Simulation summary

MoVP₂ (#26) by r2SCAN meta-GGA -> states at the Fermi level per eV per atom of its element (V 3d) 0.79, states at the Fermi level per eV per atom of its element (Mo 4d) 0.76, states at the Fermi level per eV per atom of its element (P 3p) 0.086
PdIn (Cmcm) by r2SCAN meta-GGA -> unscreened plasma energy of free electrons 6.94 eV, least unscreened plasma energy over polarisations 6.51 eV, lowest plasmon 11.26 eV, plasmonic quality −ε1/ε2 at 633 nm 1.6, sunlight absorbed by an opaque piece 28 %, daylight through a 10 nm film 48 %
Ni2PtP (Cmcm) by r2SCAN meta-GGA -> interband ε2 (3 eV) 13, interband ε2 (5 eV) 7.6
AgMg₅Ba₆ (#65) by r2SCAN meta-GGA -> elastic constant (C11) 35.1 GPa, elastic constant (C12) 4.0 GPa, elastic constant (C13) 13.0 GPa, elastic constant (C22) 35.5 GPa, elastic constant (C23) 13.6 GPa, elastic constant (C33) 25.7 GPa
La3RhGa (C2/m) by r2SCAN meta-GGA -> net magnetic moment 0.03 μB per atom
Pt₂MnTi (#47) by r2SCAN meta-GGA -> electrons per atom (filled shells, Ti 3d) 2.9, band centre from the Fermi level (filled shells, Ti 3d) -2.41 eV, electrons per atom (filled shells, Mn 3d) 5.5, band centre from the Fermi level (filled shells, Mn 3d) -3.40 eV, electrons per atom (filled shells, Pt 5d) 9.0, band centre from the Fermi level (filled shells, Pt 5d) -4.18 eV
Ca6N3I2Cl (P-3m1) by r2SCAN shifted to the HSE06 gap -> onset of direct absorption at 1 per μm 3.50 eV, theoretical onset above band gap 0.15 eV, onset of direct absorption at 10 per μm 3.90 eV, direct absorption at 589 nm 0.00 per μm, efficiency of an ideal solar cell 0.5 μm thick by direct absorption 1.2 %
PuCsH₂Cl₈ (#2) by HSE06 hybrid DFT -> theoretical band gap 2.33 eV
In3Ga4Ge2 (P-62m) by r2SCAN meta-GGA -> mean Bader charge (In) 0.37 e, mean Bader charge (Ga) -0.01 e, mean Bader charge (Ge) -0.55 e
HfNiAuAl (P-3m1) by r2SCAN meta-GGA -> electrons per atom (filled shells, Hf 5d) 3.1, band centre from the Fermi level (filled shells, Hf 5d) -2.90 eV, electrons per atom (filled shells, Ni 3d) 8.8, band centre from the Fermi level (filled shells, Ni 3d) -2.39 eV, electrons per atom (filled shells, Au 5d) 9.5, band centre from the Fermi level (filled shells, Au 5d) -5.97 eV
ZnPbO₂ (#31) by r2SCAN+rVV10 -> mean Bader basin volume (Pb) 25.3 Å³, mean Bader basin volume (Zn) 10.4 Å³, mean Bader basin volume (O) 13.8 Å³
GaAu₄Cu₈ (#25) by r2SCAN meta-GGA -> nearest neighbours (Cu–Ga) 2.31 Å, nearest neighbours (Cu–Au) 2.55 Å, nearest neighbours (Cu–Cu) 2.55 Å
ULaK₂S₄ (#10) by r2SCAN+rVV10 -> mean Bader charge (K) 0.80 e, mean Bader charge (La) 1.89 e, mean Bader charge (U) 1.94 e, mean Bader charge (S) -1.36 e
In₄RhCa (#51) by r2SCAN meta-GGA -> unscreened plasma energy of free electrons 3.67 eV, least unscreened plasma energy over polarisations 3.10 eV, lowest plasmon 12.33 eV, plasmonic quality −ε1/ε2 at 633 nm 0.15, sunlight absorbed by an opaque piece 40 %, daylight through a 10 nm film 15 %
Pd₇ZrSb₂ (#139) by r2SCAN meta-GGA -> electrons per atom (filled shells, Zr 4d) 2.8, band centre from the Fermi level (filled shells, Zr 4d) -3.52 eV, electrons per atom (filled shells, Pd 4d) 9.3, band centre from the Fermi level (filled shells, Pd 4d) -3.58 eV, electrons per atom (filled shells, Sb 5s) 1.6, band centre from the Fermi level (filled shells, Sb 5s) -10.33 eV
C10H19NO6 (P1) by r2SCAN+rVV10 -> volume 7.5 Å³ per atom [experiment: volume 7.78 Å³/atom (120 K, diffraction)]
Ga₃Ir₂V₃ (#189) by r2SCAN meta-GGA -> volume 14.6 Å³ per atom
Li2MgTeSe4 (Imma) by r2SCAN meta-GGA -> electron mass (along b) 0.15 m_e, electron mass (along c) 0.30 m_e, electron mass (along a) 0.39 m_e
AlCu₆Ba₁₂ (#204) by r2SCAN meta-GGA -> net magnetic moment 0.07 μB per atom
Rb4Hf3S14 (C2/c) by r2SCAN+rVV10 -> mean Bader basin volume (Rb) 27.7 Å³, mean Bader basin volume (Hf) 12.1 Å³, mean Bader basin volume (S) 28.4 Å³
BiLaO₃ (#11) by r2SCAN meta-GGA -> nearest neighbours (Bi–O) 2.05 Å, nearest neighbours (La–O) 2.38 Å
InAgKBr₆ (#149) by r2SCAN+rVV10 -> volume 32.5 Å³ per atom
PbNa₃F₆ (#146) by r2SCAN meta-GGA -> theoretical band gap 0.41 eV
Y₃BS₂ (#70) by r2SCAN meta-GGA -> interband ε2 (3 eV) 5.5, interband ε2 (5 eV) 6.1